Simulation summary

Compound	Space group	Case	Theory	Remark	Result	measured
CdSnO3	R32	fixed ZnSnO3 cell	HSE06@PBE	-	calculated band gap 2.6 eV	unstrained CdSnO3 (Pnma): optical gap 3.0 eV (at an unstated temperature)
Zr3Fe2Cu	P4/mmm	-	SevenNet-l3i5 (machine-learned potential)	-	volume 17 Å³/atom	-
La2Cu2Au3	C2/m	-	r2SCAN meta-GGA	-	mean distance from the Cu site to its 10 nearest neighbours 2.933 Å	-
CsCuF6	R-3	+1.5% biaxial strain in the (10-10) plane, other dimensions held	HSE06 hybrid DFT	-	calculated smallest direct gap 2.950 eV; energy relative to the unstrained cell 0.675 meV/atom; mean in-plane stress, positive in tension 0.406 GPa	-
BaS	Pm-3m	at 3 GPa	DFT-LDA	-	calculated band gap 1.3 eV	BaS (phase not stated) at ambient pressure: band gap 3.81 eV (2 K, indirect, X-Γ)
TiCrAl6	P4/mmm	-	RPA@PBEsol	doubtful: it includes the strain energy of another functional's geometry	formation energy -0.3 eV/atom	-
Ag2MgSiTe4	I-4	-	MGGAC	-	calculated band gap 1.9 eV	-
CrS	P63/mmc	+2.4% biaxial strain in the (0001) plane, other dimensions held	DFT (PBEsol)	-	density of states within about 0.2 eV of the Fermi level 0.748 states/eV per atom; mean Fermi velocity 2.913 10⁵ m/s; largest spin moment on one atom 2.494 μB; magnetocrystalline anisotropy (positive for an easy axis) -0.026 meV/atom; magnetocrystalline anisotropy per volume (positive for an easy axis) -0.299 MJ/m³; orbital moment of the most magnetic element -0.018 μB	unstrained CrS (monoclinic, C2/c): ordered moment 3.4 μB (for Cr, neutron diffraction)
Zr4CrN5	R-3m	-	DFT (PBEsol)	-	density of states within about 0.2 eV of the Fermi level 0.313 states/eV per atom; spin polarisation near the Fermi level -15.73 %; largest spin moment on one atom 2.026 μB	-
BaLaFe4O7	I-4	-	HSE06 hybrid DFT	-	largest spin moment on one atom 3.774 μB	-
C4H5N3Se	P-1	P = 4.5 GPa	rVV10	-	lowest optical phonon at the zone centre (negative if imaginary) 57.79 cm⁻¹	-
HgZn3Se3Te	Imm2	-	PET-OMAD-S (machine-learned potential)	-	shear modulus (Hill average) 22.00 GPa; Young's modulus (Hill average) 58.27 GPa; Poisson's ratio (Hill average) 0.324; longitudinal speed of sound in a polycrystal 3.674 km/s; transverse speed of sound in a polycrystal 1.875 km/s; elastic Debye temperature 213.2 K	-